1. russellite WBi<sub>2</sub>O<sub>6</sub>: r2SCAN, corrected for spin-orbit coupling calculated band gap E<sub>g</sub> 2.54 eV
2. normal spinel Fe<sub>2</sub>ZnO<sub>4</sub>: r2SCAN volume 10.7 Å³ per atom [lab value: volume = 10.74 Å³/atom (diffraction)]
3. chalcopyrite InLiTe<sub>2</sub>: optB88-vdW ΔE<sub>f</sub> -0.64 eV/atom
4. 1T-ZrS<sub>2</sub>: LAK volume 24.2 Å³ per atom
5. rhombohedral YCsTe<sub>3</sub>O<sub>8</sub> (No. 148): r2SCAN0 ΔE<sub>f</sub> -1.78 eV/atom
6. L12 FeNi3 (Pm-3m): HSEsol total magnetic moment per atom 1.51 μB/atom [lab value: saturation moment per atom = 1.22 μB (single crystal, 300 K, atomically ordered, volume magnetization)]
7. Mo3Sb7 (Im-3m): PBEsol volume 21.7 Å³ per atom
8. cubic RhHf (No. 221): rev-vdW-DF2 volume 17.1 Å³ per atom [lab value: volume = 16.80 Å³/atom (diffraction)]
9. matlockite-type BiOBr: revTPSS (remark: it relaxed far from the starting structure) ΔE<sub>f</sub> -1.21 eV/atom [lab value: formation enthalpy = -297 kJ/mol]
10. hexagonal BiTeCl (No. 186), geometry optimized at the r²SCAN+rVV10 level: CAM-B3LYP calculated smallest direct band-gap energy E<sub>g</sub>,dir 4.14 eV [lab value: band gap = 0.7 eV (polar hexagonal layered, optical spectroscopy)]
11. tetragonal CuBaTeF (No. 129): PBE volume 23.4 Å³ per atom
12. wolframite-type MoMnO<sub>4</sub> (No. 13): PBEsol volume 10.7 Å³ per atom [lab value: MoMnO4 (C2/m): volume = 14.23 Å³/atom (diffraction)]
13. layered LiCoO2 (R-3m): BLYP elastic tensor component C<sub>33</sub> 211 GPa, elastic tensor component C<sub>44</sub> 41.6 GPa, elastic tensor component C<sub>66</sub> 120 GPa
14. wurtzite-derived Zn<sub>2</sub>PN<sub>3</sub>: HSE06 unit cell dimension a 9.355 Å, b-axis length 5.460 Å, unit cell dimension c 4.923 Å [lab value: a = 9.378, b = 5.477, c = 4.924 Å (powder X-ray diffraction, on the paper's own axes)]
15. tetragonal SnF<sub>4</sub> (No. 139): PBEsol ΔE<sub>f</sub> -2.38 eV/atom [lab value: formation enthalpy = -1188 kJ/mol (298.15 K)]
16. berthierite (FeSb<sub>2</sub>S<sub>4</sub>): B3LYP calculated band gap E<sub>g</sub> 2.39 eV
17. Fe3Al2Si4 (Cmcm): PBE+D3 ΔE<sub>f</sub> -0.52 eV/atom
18. BiMnO3 (C2/c): BLYP unit cell dimension a 9.930 Å, b-axis length 5.819 Å, unit cell dimension c 10.179 Å, interaxial angle β 112.92 degrees [lab value: a = 9.552, b = 5.627, c = 9.878 Å (single crystal, 300 K, single-crystal X-ray diffraction, on the paper's own axes)]
19. monoclinic CrP<sub>4</sub> (No. 15): r2SCAN+D4 spin magnetic moment of Cr 1.40 Bohr magnetons
20. rock salt KCl: LDA (remark: without LO-TO splitting) ω<sub>max</sub>(Γ) 161 cm-1 [lab value: highest zone-centre phonon = 145.4 cm⁻¹]
21. c-BN: revTPSS aggregate shear modulus 383 GPa, E (polycrystalline average) 860 GPa, aggregate Poisson's ratio 0.122, elastic tensor component C<sub>11</sub> 781 GPa, elastic tensor component C<sub>12</sub> 177 GPa, elastic tensor component C<sub>13</sub> 177 GPa [lab value: shear modulus = 410 GPa (zincblende, ceramic, resonance ultrasound spectroscopy with micromechanics correction), Young's modulus = 909 GPa (single crystal), Poisson's ratio = 0.15 (cubic), C11 = 820 GPa (cubic, 298 K), C12 = 190 GPa]
22. CaCu5-type Ni<sub>5</sub>La: optB88-vdW unit cell dimension a 4.995 Å, unit cell dimension c 3.973 Å [lab value: a = 5.016, c = 3.983 Å (D2d)]
23. orthorhombic Au<sub>3</sub>Hf (No. 59): HSE06+D3 ΔE<sub>f</sub> -0.53 eV/atom
24. zircon-type LuPO<sub>4</sub>: HSEsol unit cell dimension a 6.761 Å, unit cell dimension c 5.916 Å [lab value: a = 6.783, c = 5.947 Å (diffraction)]
25. cubic Al<sub>20</sub>V<sub>2</sub>La (No. 227): revPBE unit cell dimension a 14.670 Å [lab value: a = 14.622 Å (CeCr2Al20-type cubic, powder, 300 K, X-ray diffraction)]
26. rhombohedral Ni<sub>3</sub>S<sub>2</sub> (No. 155): revPBE+D3 (remark: D3 may have made this false) ΔE<sub>f</sub> -0.44 eV/atom [lab value: formation enthalpy = -202.92 kJ/mol (heazlewoodite, 298.15 K)]
27. AlTi<sub>2</sub>C MAX phase: revPBE aggregate shear modulus 111 GPa, E (polycrystalline average) 260 GPa, aggregate Poisson's ratio 0.173, elastic tensor component C<sub>11</sub> 294 GPa, elastic tensor component C<sub>12</sub> 59.5 GPa, elastic tensor component C<sub>13</sub> 56.2 GPa [lab value: shear modulus = 119 GPa (polycrystal, 298 K, resonant ultrasound spectroscopy), Young's modulus = 277 GPa (polycrystal, ultrasonic speeds of sound), Poisson's ratio = 0.19 (polycrystal, ultrasonic speeds of sound)]
28. orthorhombic PdSe<sub>2</sub>, at the r²SCAN equilibrium geometry: G0W0 from r2SCAN calculated band gap E<sub>g</sub> 0.84 eV [lab value: band gap = 0.49 eV (layered pentagonal, 300 K, photoconductor spectral response)]
29. tetragonal CuTlSe<sub>2</sub> (No. 122): HSE06 ΔE<sub>f</sub> -0.33 eV/atom [lab value: formation enthalpy = -97.91 kJ/mol (298 K, EMF)]
30. monoclinic SnCdNa<sub>2</sub>S<sub>4</sub> (No. 5): PBEsol ΔE<sub>f</sub> -0.78 eV/atom
31. CaFeSi2O6 (C2/c): rVV10 calculated band gap E<sub>g</sub> 0.25 eV
32. tetragonal Ag<sub>2</sub>KPS<sub>4</sub> (No. 121): LAK volume 23.8 Å³ per atom [lab value: volume = 22.56 Å³/atom (diffraction)]